Calculated properties

Crystal; Space group; System; lab value; Theory; Remark; Ionization energy [eV]
(10-10)-oriented wurtzite gallium(III) phosphide surface; P63mc; 6.6 Å film; GaP (F-43m): ionisation energy 6.01 eV; GGA-PBEsol; -; 5.30
HfPtSe4; C2/m; sheet, 1 layer; -; PBE+D3(BJ); -; 5.15
(11-20)-oriented B4 magnesia surface; -; 9.9 Å film; MgO (Fm-3m): ionisation energy 9.1 eV (UPS); GGA-PBE; -; 5.67
(100)-oriented tetragonal zirconium oxide surface; -; 3.6 Å film; -; WC; -; 6.23
SnPb6GeI16; -; 2D form; -; GGA-PBE; -; 6.07
PtZrSn2S8; -; 2D form; -; GGA-PBEsol; -; 6.45
(110)-oriented 3C-silicon carbide surface; F-43m; 6.2 Å film, hydrogen-capped; -; DFT-LDA; -; 5.33
(010)-oriented indium sesquioxide surface; Pbcn; 8.4 Å film; In2O3 (Ia-3): ionisation energy 8.15 eV; GGA-PBEsol; -; 6.24
CdSnSSe; R3m; 2D form, 2 layers; -; HSE06@PBE; doubtful; 5.52
CuPt-ordered In2PAs; R3m; (11-20) surface, 6.3 Å film; -; PBE+D4; -; 5.01
(11-20)-oriented ZnCdS2 surface; P3m1; 7.9 Å film; -; PBE+D4; -; 6.15
Ga3SeS2; C2/m; 2D form, 2 layers; -; HSE06@PBE; -; 6.18
bismuth telluride chloride; P63mc; 2D form, 1 layer; -; PBE+D3(BJ); doubtful; 6.81
NaCrSe2; R-3m; (11-20) surface, 7.3 Å film; -; HSEsol; -; 5.11
(10-10)-oriented GaAl5N6 surface; P31m; 9.4 Å film; -; DFT-LDA; -; 6.09
Sn3GeO4; I4mm; 2D form, 2 layers; -; TPSS; -; 4.64
(11-20)-oriented ZnCdTe2 surface; P3m1; 4.4 Å film; -; GGA-PBEsol; -; 5.61
SrGeTeS6; P312; (11-20) surface, 12.7 Å film; -; GGA-PBEsol; doubtful: the cells may differ in a second way, such as a distortion that only some of them made, so their differences needn't come from the stated change; 6.38
(110)-oriented magnesium silicide surface; Fm-3m; 4.5 Å film; -; r2SCAN+D3(BJ); -; 3.88
Mg2Ti3O8; C2/m; (100) surface, 9.7 Å film; -; PBE+U; -; 6.02
GaAlO3; Pmn21; (100) surface, 9.2 Å film; -; GGA-PBEsol; doubtful: the cells may differ in a second way, such as a distortion that only some of them made, so their differences needn't come from the stated change; 6.91
stishovite (SiO2); P42/mnm; (110) surface, 14.8 Å film; SiO2 (amorphous): ionisation energy 9.4 eV; GGA-PBEsol; -; 7.92
wurtzite CuCl; P63mc; (11-20) surface, 5.6 Å film; -; HSE; -; 6.66
3R-tungsten disulphide; -; 2D form, 2 layers; WS2 (R3m): ionisation energy 5.74 eV (film, 1 layer); DFT-LDA; doubtful; 5.43
(010)-oriented TlYBr4 surface; Cmmm; 20.9 Å film; -; GGA-PBE; -; 6.34
LiO4Br; -; S_Br center in a sheet, 1 in 4; -; HSE; -; 9.39
In3Ga3Sb2As4; Cm; (010) surface, 12.8 Å film; -; DFT-LDA; -; 4.70
(111)-oriented cesium hexachlorogermanate surface; Fm-3m; 17.7 Å film; -; PW91; -; 6.59
GeSiO4; P21; (100) surface, 4.3 Å film; -; r²SCAN; -; 8.74
(11-20)-oriented aluminium oxide surface; R3m; 7.5 Å film; -; SCAN; -; 6.98
(010)-oriented GeSi2N4 surface; P21/m; 7.4 Å film; -; HSE06@PBE; -; 6.71
(11-20)-oriented thallium indium disulfide-II surface; R-3m; 7.7 Å film; -; HSE06@PBE; -; 5.99